Computed values

| crystal | symmetry | case | theory | remark | result | measured |
|---|---|---|---|---|---|---|
| rock salt GeSe | - | P = 6 GPa | PW91 | - | calculated E_gap 0.00 eV | GeSe (orthorhombic, Pnma) at ambient pressure: band gap = 1.16 eV |
| tetragonal GaPO4 | I-4, #82 | - | MACE-MPA-0 (machine-learned potential) | - | volume per atom 16.0 Å^3/atom | GaPO4 (P3121): volume = 12.74 Å³/atom (293 K, diffraction) |
| orthorhombic LiCaAlP2 | Pmmm, #47 | biaxially strained by -2.25% in the (001) plane | DFT (PBE) | - | maximum first-shell bond length around aluminum 2.443 Å; (001) out-of-plane strain 3.802 % | - |
| orthorhombic SrSnO3 | Pnma, #62 | - | PBE+D3 | - | direction-averaged hole mass m_h (harmonic mean) 2.215 m_e | - |
| tetragonal PbSnTe2 | P4/mmm, #123 | +1.6% axial strain in the [001] direction | DFT (r2SCAN) | - | volume per atom 34.2 Å^3/atom | - |
| PbGe | F-43m | - | MACE-MPA-0 (machine-learned potential) | - | volume per atom 32.1 Å^3/atom | - |
| monoclinic As3Sb | Pm, #6 | - | DFT (PBEsol) | - | calculated E_gap 0.00 eV | - |
| perovskite RbMnF3 | - | - | WC | - | calculated E_gap 2.64 eV | - |
| C15 LuFe2 | Fd-3m, #227 | non-spin-polarized | SCAN | doubtful: it includes the strain energy of another functional's geometry | total energy with respect to the ferromagnetically initialised solution 510.3 meV per Fe atom | - |
| Sc2BiSbSe4Te2 | - | sheet, +1% biaxial strain in its plane | WC | doubtful | ionisation energy 4.49 eV | - |
| monoclinic ordered Ga0.75Al0.25As | Cm, #8 | - | SevenNet-0 (machine-learned potential) | - | volume per atom 23.8 Å^3/atom | - |
| monoclinic VCuCl2F | C2/m, #12 | P = 4.5 GPa | BLYP | - | largest single-site spin moment (m_max) 2.619 μ_B | - |
| orthorhombic NbWMo2S8 | Pmm2, #25 | - | DFT-LDA | doubtful: it includes the strain energy of another functional's geometry | formation enthalpy -1.11 eV/atom | - |
| InGa3Al2N6 | Cm | - | MACE-MPA-0 (machine-learned potential) | without LO-TO splitting | highest Γ-point phonon frequency 738 1/cm | - |
| trigonal MnFeNi | P3m1, #156 | -0.75% axial strain in the [0001] direction | optB88-vdW | - | volume per atom 10.5 Å^3/atom | - |
| monoclinic ScInAlN3 | Cm, #8 | ordering with Cm symmetry, 29% of pairs unlike | PET-MAD-S 1.6+D3(BJ) (machine-learned potential) | - | bulk modulus B 158 GPa | - |
| Bi2Se2Te | - | nanosheet, under an in-plane biaxial strain of -1% | DFT-LDA | without LO-TO splitting | highest Γ-point phonon frequency 180 1/cm | - |
| Cu2CdSnO4 | C2/m | +1% biaxial strain in the (001) plane | MACE-MPA-0+D3(BJ) (machine-learned potential) | - | volume per atom 14.5 Å^3/atom | - |
| trigonal Zr3STe5 | P3m1, #156 | biaxially strained by -3% in the (0001) plane | optB86b-vdW | - | calculated E_gap 0.00 eV | - |
| monoclinic ZrSi5Ge6 | C2, #5 | - | DFT (r2SCAN) | - | lowest zone-center optical phonon frequency (negative if imaginary) 62.15 1/cm | - |
| orthorhombic FeSbS4 | Cmmm, #65 | - | DFT (PBEsol) | doubtful: it includes the strain energy of another functional's geometry | formation enthalpy -0.12 eV/atom | - |
| rhombohedral GeSb2Se4 | R-3m, #166 | - | DFT (PBEsol) | - | volume per atom 23.4 Å^3/atom | - |
| rock-salt TiN | Fm-3m | -3% uniaxial strain along [001] | DFT (PBE) | - | lowest zone-center optical phonon frequency (negative if imaginary) 488.8 1/cm | - |
| cubic Ta4InTe4Se4 | F-43m, #216 | - | PET-MAD-S 1.6 (machine-learned potential) | without LO-TO splitting | highest Γ-point phonon frequency 233 1/cm | - |